Computed values

In the lab, BaSnO3 (Pm-3m) shows a volume of 13.87 Å³/atom (diffraction). When cubic barium stannate in Pm-3m, no. 221 is calculated with r2SCAN, the volume is 14 Å³/atom. Experimentally, CdZn5Se6 (alloy, F-43m) has a band gap of 2.43 eV (295 K, free-exciton photoluminescence). When CdZn5Se6 in Cm, no. 8 is calculated with HSE06, the calculated widest band gap in the vicinity of the Fermi level is 2.186 eV and the calculated energy gap between occupied and unoccupied states is 2.186 eV. We ran vdW-DF2 on Al substituting for Ta in AlB2-type TaB2 in P6/mmm (25% Al) and found that its electronic DOS in a window of about ±0.4 eV centered on the Fermi energy is 0.296 states/eV per atom. We ran PBEsol on Ca2Pd3Sb2 in C2/m, no. 12 (remark: without LO-TO splitting) and found that its highest-frequency Γ mode without LO–TO splitting is 220 cm-1. When WRu6Al5(010) in Cmmm, no. 65 (12.7 Å thick layer) is calculated with WC, the electronic DOS in a window of about ±0.2 eV centered on the Fermi energy is 0.644 states/eV per atom. We ran WC on a neutral Ca-on-Pd antisite (4-fold site) in Ca2PtPd3Si4 in P-4m2 (40-atom cell) and found that its electronic DOS in a window of about ±0.4 eV centered on the Fermi energy is 0.430 states/eV per atom. When MnIr3(111) in Pm-3m, no. 221 (4.4 Å thick layer) is calculated with r2SCAN, the average nearest-neighbor distance ⟨dNN⟩ is 2.616 angstrom, the vertical distance between the film's topmost and bottommost nuclei is 2.607 angstrom and the shortest interatomic contact is 2.584 angstrom. When a neutral Ag vacancy in AuAg in P-3m1 (36-atom cell) is calculated with r2SCAN+rVV10 (remark: doubtful), the electronic DOS in a window of about ±0.4 eV centered on the Fermi energy is 0.318 states/eV per atom. When Pd5AgSn3(11-20) in P6_3/mcm, no. 193 (7.9 Å thick layer) is calculated with PBEsol, the electronic DOS in a window of about ±0.2 eV centered on the Fermi energy is 0.513 states/eV per atom. We ran r2SCAN on a zinc-for-copper substitution (Zn(Cu)) in Cu2CdGeTe4 in I-42m, no. 121 (1 of 8 replaced) and found that its unit-cell parameter a is 6.214 angstrom, its unit-cell edge length c is 12.08 angstrom, its mean distance between the dopant and its 4 nearest neighbours is 2.661 angstrom and its relative variation of the volume per atom is 1.630 %. We ran LDA on Cd2HgZn2S5 in Cm, no. 8 (remark: doubtful: it includes the strain energy of another functional's geometry) and found that its ΔEf is -0.7 eV atom⁻¹. We ran PET-OMAD-S (machine-learned potential) on a neutral nitrogen vacancy defect (Va(N)) (site 4 of 4) in V2W3CN4 in P3m1, no. 156 (40-atom supercell, elemental reference states) and found that its ΔEf is 2.3 eV. We ran r2SCAN on Ti3Cu2Ga(110) in P4/mmm, no. 123 (5.9 Å thick layer) and found that its average nearest-neighbor distance ⟨dNN⟩ is 2.626 angstrom, its vertical distance between the film's topmost and bottommost nuclei is 4.187 angstrom and its shortest interatomic contact is 2.506 angstrom. When substitutional K on the Ti site in Ti₃Sn in #221 (1 in 24) is calculated with BEEF-vdW (remark: doubtful: it includes the strain energy of another functional's geometry), the substitution energy is 3.6 eV. When a nickel-for-platinum substitution (Ni(Pt)) in SrPt2GaAl in I-4m2, no. 119 (1 of 10 replaced) is calculated with PBEsol, the electronic DOS in a window of about ±0.4 eV centered on the Fermi energy is 0.478 states/eV per atom. We ran HSE06 on CeIrIn5 in P4/mmm, no. 123 and found that its electronic DOS in a window of about ±0.4 eV centered on the Fermi energy is 0.300 states/eV per atom, its spin polarization around the Fermi energy is -3.28 % and its largest atomic spin magnetic moment is 0.981 μB. We ran LAK on Sc6TeO12 in R-3, no. 148 and found that its calculated widest band gap in the vicinity of the Fermi level is 4.704 eV and its calculated energy gap between occupied and unoccupied states is 4.704 eV. When BaMgAg(100) in P4/nmm, no. 129 (4.7 Å thick layer) is calculated with r2SCAN (remark: doubtful: the cell may not be fully relaxed), the electronic DOS in a window of about ±0.2 eV centered on the Fermi energy is 0.775 states/eV per atom. We ran rVV10 on HgSb13Se7Te14 in R3 and found that its unit-cell parameter a is 11.33 angstrom and its unit-cell edge length c is 30.16 angstrom. We ran HSE06 on MnFePdNi(11-20) in P3m1, no. 156 (6.4 Å thick layer) and found that its electronic DOS in a window of about ±0.2 eV centered on the Fermi energy is 0.242 states/eV per atom, its spin polarization around the Fermi energy is -14.37 % and its largest atomic spin magnetic moment is 4.036 μB. When the (100) surface of HfSbTe in Immm (9.6 Å film) is calculated with AM05 (remark: doubtful: it includes the strain energy of another functional's geometry), the specific surface energy is 1.2 J/m^2. We ran r2SCAN on Co4Pd(10-10) in P-3m1, no. 164 (8.8 Å thick layer) and found that its magnetic moment is 1.6 μB/atom. When a neutral H interstitial in In6N5As in Cm (36-atom cell) is calculated with r2SCAN+D4, the calculated energy gap between occupied and unoccupied states is 0.000 eV. When ScZrCu4Ga2(11-20) in P-6m2, no. 187 (8.3 Å thick layer) is calculated with HSE06, the calculated energy band gap is 0.0 eV.